Computed values

orthorhombic ordered Ba0.5Sr0.5NiZnSiGe in C222, #21, (1,1) superlattice by HSE06 hybrid DFT -> DOS near EF (about ±0.4 eV) 0.236 states/eV per atom
tetragonal Ni3CoSe2S2 in P-42m, #111, (2,2) superlattice by r²SCAN+rVV10 -> atomic volume 17 Å³ per atom
tetragonal FeIr2Co intermetallic in P4/mmm, #123 by r²SCAN+rVV10 -> magnetization M 1.5 μ_B/atom
hexagonal CrP (chromium phosphide) in P63/mmc, #194 by HSE06 hybrid DFT -> atomic volume 12 Å³ per atom [observed: CrP (Pnma): volume 12.47 Å³/atom (diffraction)]